We ran GGA-PBE on ilmenite-type MgGeO3 (R-3) (remark: doubtful: it includes the strain energy of another functional's geometry) and found that its E_form is -2.10 eV/atom. As measured, MgGeO3 (phase not stated) has a formation enthalpy of -1208.3 kJ/mol, or -2.5046 eV/atom (298 K). When Te_I (8-fold site) in tetragonal Li4PbSe2I2 (P4/mmm) (1 of 8 replaced) is calculated with MS2 (remark: doubtful), the total spin magnetic moment of the cell is 1 μB. We ran AM05 on rhombohedral Y2Zn17 (R-3m) and found that its E_form is -0.28 eV/atom. Experiment gives Y2Zn17 (R-3m) a formation enthalpy of -533 kJ/mol (298 K, Zn vapour pressure). When Si_Al (site 1 of 2) in orthorhombic ScAl3N4 (Pmm2) (16.7% Si substitution) is calculated with revTPSS (remark: doubtful), the total spin magnetic moment of the cell is 0.001 μB and the highest spin magnetic moment among all atomic sites is 0.000 μB. When Ga_Si (5-fold site) in orthorhombic CeIr2Si2 (Cmme) (1 of 12 replaced) is calculated with LDA (remark: doubtful), the total spin magnetic moment of the cell is 0.899 μB. When rhombohedral Al4P3As (R3m) is calculated with LDA, the calculated largest energy gap near the Fermi level is 1.210 eV and the calculated ε(lowest unoccupied) − ε(highest occupied) is 1.210 eV. When a (100) slab of monoclinic Mg2Zn3O5 (C2/m) (t_film = 3.4 Å) is calculated with GGA-PBE, the nearest-neighbor distance averaged over all atoms is 1.998 Å, the distance between the top and bottom atomic planes of the slab is 2.963 Å and the minimum interatomic distance is 1.950 Å. When H_O in tetragonal CuO (P4_2/mmc) (1 of 16 replaced) is calculated with GGA-PBE, the unit-cell parameter a is 2.934 Å, the cell parameter along the c axis is 5.135 Å, the average distance from the impurity site to the 4 nearest atoms is 1.823 Å and the ΔV_atom/V_atom is -1.292 %. We ran LDA on triclinic In3GaSe3S3 (P1) and found that its energy relative to the composition-weighted average of In3GaS6 and In3GaSe6 in their R3 forms is 7.554 meV atom⁻¹. When V_S^{0} (site 2 of 3) in trigonal HfTiS3Se (P3m1) (24-site supercell) is calculated with HSE (remark: doubtful: the moment doesn't fit the electron count, so bands are partly filled on this k-mesh), the calculated ε(lowest unoccupied) − ε(highest occupied) is 0.000 eV, the total spin magnetic moment of the cell is 1.5 μB and the highest spin magnetic moment among all atomic sites is 0.173 μB. We ran MACE-MPA-0 (machine-learned potential) on the (11-20) surface of Pb5SSe2Te2 (R3m) (6.6 Å film) and found that its specific surface energy is 0.35 J m⁻². We ran HSE06@PBE on V_S^{0} in rhombohedral PbCdSSe (R3m) (28-site supercell) (remark: doubtful) and found that its calculated ε(lowest unoccupied) − ε(highest occupied) is 0.377 eV.